First-principles data

Experiment gives unstrained TaNi2 (I4/mmm) a volume of 13.11 Å³/atom (diffraction). Within rev-vdW-DF2, MoSi2-type TaNi2 ([110] axis strained uniaxially by +2%) is found to have a V/N of 13 Å³/atom.

Hf1 Pt1 Ru1 Si2 (I-4m2, #119) was studied in PET-OMat-S (machine-learned potential), where its V/N equals 16 Å³/atom.

In the lab, unstrained NiAs (P63/mmc) shows a volume of 14.07 Å³/atom (diffraction). niccolite (NiAs) ([0001] axis strained uniaxially by +1.5%) was studied in optB88-vdW, where its V/N equals 15 Å³/atom.

Experimentally, unstrained C (Fd-3m) has a volume of 5.67 Å³/atom (diffraction). Within GFN1-xTB (tight binding), C (Fd-3m) (+2% biaxial strain in the (001) plane) is found to have a V/N of 6 Å³/atom.

In experiments on AlN (P63mc) at ambient pressure, the volume is 10.43 Å³/atom (diffraction). wurtzite AlN (P63mc) (at 6 GPa) was studied in PBE, where its V/N equals 10 Å³/atom.

D022 HfAl3 was studied in PBEsol, where its V/N equals 17 Å³/atom.

As measured, HgF2 (Fm-3m) has a volume of 14.17 Å³/atom (diffraction). HgF2 (Fm-3m) was studied in PBEsol, where its V/N equals 14 Å³/atom.

Li1 S2 Y1 (R-3m, #166) was studied in LDA, where its V/N equals 19 Å³/atom.

Measurements on unstrained Si (Fd-3m) find a volume of 20.02 Å³/atom (diffraction). hexagonal diamond Si (P63/mmc) (+1% biaxial strain in the (0001) plane) was studied in PBEsol, where its V/N equals 20 Å³/atom.

Experimentally, O1 V1 (Fm-3m) has a volume of 8.57 Å³/atom (diffraction). O1 V1 (Pm-3m, #221) was studied in LDA, where its V/N equals 9 Å³/atom.

In experiments on unstrained Ca3 Cl3 P1 (Pm-3m), the volume is 26.22 Å³/atom (diffraction). Within LDA, Ca3 Cl3 P1 (Pm-3m, #221) (biaxial ε_∥ = -3%, (001) plane) is found to have a V/N of 23 Å³/atom.

Al1 As2 B1 (R3m, #160) was studied in PBE, where its V/N equals 19 Å³/atom.